KCuCoS2 (I-4m2) by DFT (r2SCAN) => calculated band gap 0.62 eV
CrErB4 (Cmmm, no. 65) by DFT (PBE) (remark: 4f levels left out) => calculated band gap 0.00 eV
PaCsCl6 (P-31c, no. 163) by r²SCAN+rVV10 => formation energy -2.28 eV/atom
Ga7Co16Ti8C2 (I4/mmm, no. 139) by DFT (r2SCAN) => formation energy -0.40 eV/atom
CrCs4S4 (I-43m, no. 217) by DFT (PBE) => formation energy -0.96 eV/atom
Al3RhGd2 (P63/mmc, no. 194) by DFT (PBE) => magnetic moment 2.43 μB/atom
VLi2IO7 (P1, no. 1) by r²SCAN+U => shear modulus 27 GPa, Young's modulus 72 GPa
MnThGe2 (Cmcm, no. 63) by DFT (r2SCAN) => volume 20.4 Å³/atom
CoYC (P42/mmc, no. 131) by DFT (r2SCAN) => volume 15.3 Å³/atom
LiK2BN2 (I4/mmm, no. 139) by DFT (r2SCAN) => magnetic moment 0.00 μB/atom
TmOF (R-3m) by DFT (r2SCAN) => formation energy -4.29 eV/atom
Zr3Co3Ga3H2 (P-62m) by DFT (r2SCAN) => magnetic moment 0.08 μB/atom
GaAsO3 (R-3, no. 148) by r²SCAN+rVV10 => volume 13.1 Å³/atom
AuICl (C2/c, no. 15) by DFT (r2SCAN) => formation energy -0.22 eV/atom
K2CdNiF6 (Fm-3m) by hybrid DFT (HSE06) => calculated least direct gap 5.29 eV
AgRb2O2 (Immm, no. 71) by DFT (r2SCAN) => density 5.42 g/cm³, energy above competing phases 89 meV/atom, cohesive energy 2.88 eV/atom
AgCo3CrS5 (R3m) by DFT (r2SCAN) => volume 18.1 Å³/atom
HgSrO2 (R-3m, no. 166) by HSEsol => volume 19.6 Å³/atom [experiment: HgSrO2 (P3221): volume = 20.14 Å³/atom (diffraction)]
cervantite (antimony tetroxide) by r²SCAN+rVV10 => volume 12.8 Å³/atom [experiment: volume = 12.90 Å³/atom (diffraction)]
Rb3CaMgSbO6 (C2) by DFT (r2SCAN) => density 4.92 g/cm³, cohesive energy 4.23 eV/atom
Bi2Au3Pd (R-3m, no. 166) by DFT (r2SCAN) => magnetic moment 0.00 μB/atom
SnCrCuSe4 (Imma, no. 74) by DFT (r2SCAN) => volume 22.1 Å³/atom
AgNaTe (Pnma, no. 62) by r²SCAN+rVV10 => volume 24.7 Å³/atom
RhFeBaAs2 (I-4m2, no. 119) by DFT (r2SCAN) => formation energy -0.77 eV/atom
PbGeF8 (R-3, no. 148) by hybrid DFT (HSE06) => calculated least direct gap 4.21 eV
TiMnB4 (P6/mmm) by DFT (r2SCAN) => largest atomic moment 2.81 μB, magnetisation 0.00 T, size of the spin polarisation at Fermi level 0.0 %, lead of parallel spins over the best other order -14 meV per magnetic atom
GaAu2Pt2Cs3 (Pmmn, no. 59) by DFT (r2SCAN) => magnetic moment 0.00 μB/atom
SiNCl (Pca21, no. 29) by rev-vdW-DF2 => magnetic moment 0.00 μB/atom
BaICl (barium chloroiodide) (Pnma, no. 62) by r²SCAN+rVV10 => bulk modulus 32 GPa
Lu2SrO2F4 (P-3m1, no. 164) by r²SCAN+rVV10 => density 7.57 g/cm³, cohesive energy 6.45 eV/atom
tetragonal Heusler MnRh2Sb by DFT (PBE) => volume 15.5 Å³/atom
Ba2TiO4 (barium orthotitanate) (Ama2, no. 40) by DFT (r2SCAN) => volume 18.3 Å³/atom [experiment: Ba2TiO4 (P21/c): volume = 17.61 Å³/atom (diffraction)]